DFT results

ordered Mg0.5Cd0.5SnBi2 (space group I-4); LDA; volume 35.9 Å³ per atom
In4BiSb3 (space group I4mm), at 0.5 GPa; PBEsol (remark: doubtful: it relaxed to a cell whose proportions differ from the given one's by over 8%); volume 27.7 Å³ per atom
α-WP2, +1.5% biaxial strain in the (100) plane; r2SCAN; volume 15.0 Å³ per atom; vs experiment: unstrained WP2 (C2/m): volume 14.60 Å³/atom (diffraction)
ordered GaAs0.5Sb0.5 (space group P3m1), +2.4% uniaxial strain along [11-20]; LDA; volume 25.3 Å³ per atom
Zn3SnS4 (space group P4/mmm); LDA; volume 17.4 Å³ per atom
Pt3Te5Se (space group R3); HSE06+D3(BJ); volume 22.4 Å³ per atom
ordered Mg0.8Zn0.2Se (space group I4/m); r2SCAN; volume 20.2 Å³ per atom
Ti2ZrS4Se2 (space group P3m1), +1% biaxial strain in the (0001) plane; LDA; volume 19.6 Å³ per atom